DFT results

- ScTaPd$_{6}$ (Cmmm): PBEsol electronic DOS in a window of about ±0.4 eV centered on the Fermi energy 0.499 states/eV per atom, total energy with respect to the P4/mmm-ordered phase 0.845 meV atom⁻¹
- C$_{18}$H$_{8}$N$_{4}$Te$_{2}$ (C2/m), -2% (001) biaxial strain: r2SCAN+D3(BJ) lattice parameter a 10.83 Å, length of lattice vector b 18.56 Å, cell length c 3.367 Å, D$_{calc}$ 2.643 g/cm³, ⟨d$_{NN}$⟩ 1.271 Å, distance from nitrogen to the closest atom in its first coordination shell 1.301 Å
- MoZr$_{2}$TiN$_{2}$ (Amm2): r2SCAN reflectance R at λ = 589 nm 51.82 %, real refractive index (589 nm) 3.264, k at 589 nm 2.986, real refractive index (193 nm) 1.821, k at 193 nm 2.222
- BaMg$_{2}$AgSi (I4mm), +3% (001) biaxial strain: PET-OMAD-S (machine-learned potential) volume 25 A^3/atom
- TaNb$_{3}$AsP$_{3}$ (Cm): r2SCAN distance from tantalum to the closest atom in its first coordination shell 2.533 Å, maximum distance from Ta to its first-shell neighbors 2.609 Å
- BaIn$_{2}$O$_{4}$ (P2$_{1}$/m): revTPSS (remark: doubtful: it includes the strain energy of another functional's geometry) ΔE$_{f}$ -2.0 eV per atom
- BaSr$_{3}$O$_{3}$ (Imm2), +1% biaxial strain in (001), no Poisson relaxation: BEEF-vdW orientationally averaged effective hole mass (harmonic average) 0.564 m₀
- PbP (R$\bar{3}$m): MGGAC electronic DOS in a window of about ±0.2 eV centered on the Fermi energy 0.179 states/eV per atom, mean Fermi speed 6.917 10⁵ m/s
- In$_{2}$Al$_{4}$As$_{5}$Sb (P3m1), +1% (0001) biaxial strain: rSCAN average electron effective mass 0.10 m₀
- Ba$_{2}$MnMoO$_{6}$ (P4/mmm): PBEsol theoretical E$_{gap}$ 0.0 eV
- Rh$_{7}$Si (Fm$\bar{3}$m): GFN1-xTB (tight binding) bulk modulus 193 GPa
- Hf$_{6}$Co$_{4}$Cu$_{5}$Au (Amm2), pressurized to 12 GPa: r2SCAN volume 14 A^3/atom
- CH$_{6}$BF$_{4}$N$_{3}$ (R3m), pressurized to 6 GPa: r2SCAN+D3(BJ) volume 7 A^3/atom [experiment: CH6BF4N3 (R3m) at ambient pressure: volume 9.73 Å³/atom (diffraction)]
- V$_{2}$O$_{5}$ (P$\bar{1}$): rVV10 average electron effective mass 2.89 m₀
- CaNiCl$_{4}$ (I4/mcm): PBEsol ΔE$_{f}$ -1.4 eV per atom
- Hf$_{4}$AlC$_{3}$ (P6$_{3}$/mmc), -0.5% (11$\bar{2}$0) biaxial strain: PBEsol electronic DOS in a window of about ±0.4 eV centered on the Fermi energy 0.226 states/eV per atom, E$_{strained}$ − E$_{unstrained}$ 1.065 meV atom⁻¹, mean in-plane normal stress in the tension-positive convention -2.023 GPa
- La$_{4}$Rh$_{2}$Cu$_{3}$Au (Cm), -1% (001) biaxial strain: r2SCAN electronic DOS in a window of about ±0.2 eV centered on the Fermi energy 0.578 states/eV per atom
- Y$_{3}$SiC (Pm$\bar{3}$m): r2SCAN volume 22 A^3/atom
- ReF$_{6}$ (R$\bar{3}$), fixed MnF$_{6}$ cell: r2SCAN theoretical E$_{gap}$ 0.0 eV
- cubic spinel CdIn$_{2}$O$_{4}$: HSE06 theoretical E$_{gap}$ 2.5 eV
- PtS (P42/mmc), +1.5% biaxial strain in the (001) plane, other dimensions held: r2SCAN wavenumber of the lowest-lying optical phonon at the Brillouin zone centre (negative if imaginary) 105.7 cm⁻¹
- HfZrFe$_{4}$ (P$\bar{3}$m1): r2SCAN transverse acoustic velocity v$_{T}$ in polycrystalline form 3.069 km/s, θ$_{D}$ from the mean sound velocity 413.3 K
- IrGe (Pnma): LDA ΔE$_{f}$ -0.3 eV per atom [experiment: formation enthalpy -66.2 kJ/mol (by direct synthesis calorimetry)]
- Y2ScAlN4 (C2/m), -1% uniaxial strain along [010]: HSE06 theoretical E$_{gap}$ 1.3 eV
- Cu$_{3}$AuS$_{2}$ (R32), ε_[0001] = +3%, uniaxial: vdW-DF theoretical lowest direct band-gap energy E$_{dir}$ 1.554 eV
- Mo$_{3}$RuCN (Imm2), ε_[100] = +0.5%, uniaxial: PBEsol E$_{strained}$ − E$_{unstrained}$ 0.434 meV atom⁻¹, uniaxial stress σ (positive in tension) 2.559 GPa
- Pb2Sn6Se7S (Cm), +2% biaxial strain in the (010) plane: rev-vdW-DF2 average electron effective mass 0.23 m₀
- Zn7CuO8 (P4/mmm), +2% biaxial strain in the (110) plane: r2SCAN lattice parameter a 4.279 Å, cell length c 8.635 Å, D$_{calc}$ 6.823 g/cm³, ⟨d$_{NN}$⟩ 2.139 Å, distance from copper to the closest atom in its first coordination shell 2.138 Å, maximum distance from Cu to its first-shell neighbors 2.140 Å
- SiCP$_{2}$ (Pmn2$_{1}$): HLE17 theoretical E$_{gap}$ 0.3 eV
- beta-Fe$_{2}$O$_{3}$: LDA ΔE$_{f}$ -1.5 eV per atom [experiment: Fe2O3 (haematite, R-3c): formation enthalpy -824.2 kJ/mol, or -1.708 eV/atom (298.15 K)]
- Nb$_{2}$Co$_{2}$GaSb (I$\bar{4}$2d): HSE06 ΔE$_{f}$ -0.3 eV per atom
- Zr$_{6}$CrSb$_{2}$ (P$\bar{6}$2m), -1.5% [1$\bar{1}$00] uniaxial strain, lateral dimensions fixed: PET-OMat-S (machine-learned potential) E$_{strained}$ − E$_{unstrained}$ 2.505 meV atom⁻¹, uniaxial stress σ (positive in tension) -2.555 GPa